With HSE06, we obtain for α-TeO2 (P41212) a calculated min. direct gap of 4.22 eV. Experiment gives TeO2 (P41212) a smallest direct gap of 3.79 eV (alpha-TeO2 (paratellurite), powder, diffuse reflectance spectroscopy).

Calculations on intermetallic WFeSn (F-43m) (temperature: 300) with r2SCAN yield a phonon thermal conductivity κph in the direction where it is highest, from the Boltzmann equation with r2SCAN at room temperature of 21.04 W m-1 K-1, a κL (avg., isotopically pure, 300 K, r2SCAN-BTE) of 21.57 W m-1 K-1, a proportion of heat-carrying phonon scattering due to four-phonon interactions in an r2SCAN BTE calculation at room temperature of 4.1 %, a phonon mean free path at 50% cumulative lattice thermal conductivity at room temperature (BTE, r2SCAN) of 49.1 nm, a lattice contribution to the thermal conductivity along a at room temperature (Boltzmann transport, r2SCAN functional) of 21.04 W m-1 K-1 and a lattice contribution to the thermal conductivity along b at room temperature (Boltzmann transport, r2SCAN meta-GGA) of 21.04 W m-1 K-1.

With HSE06, we obtain for LiMgGa2AlTe4 (P21/c) a calculated band gap of 0.0 eV.

Calculations on Al2Dy2TeSe5 (Amm2) with r²SCAN+D4 yield a rigidity modulus of 39 GPa and a tensile modulus of 102 GPa.

With HSE06, we obtain for TaSbO4 (P2_1/c) an enthalpy of formation of -2.2 eV per atom.

Calculations on AlTi4Si2N8 (P63mc) with r2SCAN yield an average volume per atom of 10 A^3/atom.

Calculations on the (013) facet of intermetallic Sc6Au5 (Immm) with r2SCAN yield a surface energy γ of 1.2 J m-2.

Calculations on the (102) facet of CuScSi2As4 (I-4) with r2SCAN (remark: may be polar) yield a surface energy γ of 0.7 J m-2.